First-principles data

Ca₂SbPO₆ [Fm3̄m], at 8 GPa
functional: MACE-MPA-0 (machine-learned potential)
min. optical phonon freq. at Γ (imag. as negative): -229.1 cm-1

rhombohedral BTO [R3m], -2% uniaxial strain along [0001]
functional: PBE
a: 5.760 Å
c lattice constant: 6.955 Å
crystal density: 5.814 g/cm3
average nearest-neighbor distance: 2.062 Å
minimum distance from O to its nearest neighbors: 1.881 Å
longest center-to-vertex distance in the O coordination polyhedron: 1.881 Å
expt.: unstrained BaTiO3 (R3m): a = 5.655, c = 6.955 Å (diffraction); unstrained BaTiO3 (tetragonal, P4mm): density = 6000 kg/m³

BaCl2 [P-62m], -1.5% uniaxial strain along [11-20], other dimensions held
functional: LAK
CBM effective mass: 0.58 m₀

gamma-gallium(II) selenide [R3m], +2.4% biaxial strain in the (0001) plane, other dimensions held
functional: PET-OMAD-S+D3(BJ) (machine-learned potential)
remark: without LO-TO splitting
ω_max(Γ): 296 cm-1
expt.: unstrained GaSe (γ, R3m): highest zone-centre phonon = 307.4 cm⁻¹ (single crystal, 298 K, A1 mode, Raman scattering)

germanium carbide (GeC) [P6₃/mmc]
functional: PBE+D3(BJ)
E_f: 0.85 eV/atom

Ti₃TaNb₄Ru₈ [P4mm], +1% biaxial strain in the (100) plane
functional: PBE
remark: doubtful
strain energy Es: 3.336 meV atom⁻¹

Mg₃Sb₂P₄ [P4̄3m]
functional: r2SCAN
average volume per atom: 25.5 Å³ per atom

HfSi₄C₃Ge₂ [I4̄m2], -1% uniaxial strain along [001]
functional: PBEsol
DOS near EF (about ±0.2 eV): 0.283 states/eV per atom
stress along the uniaxial loading direction (positive for tension): -1.456 GPa

GaAl2 [P-3m1], +1.2% biaxial strain in the (0001) plane
functional: BLYP
theoretical band-gap energy: 0.00 eV

K2Te [P63/mmc]
functional: PBEsol
theoretical band-gap energy: 1.50 eV

YVCoAu [Amm2], at 2.5 GPa
functional: PBE
a: 4.397 Å
lattice parameter b: 3.219 Å
c lattice constant: 10.54 Å
crystal density: 8.809 g/cm3
average nearest-neighbor distance: 2.481 Å
minimum distance from V to its nearest neighbors: 2.259 Å

La₂NiAl₈ [P4/mmm], +3.38% shear strain between [001] and [110]
functional: PBEsol
DOS near EF (about ±0.4 eV): 0.395 states/eV per atom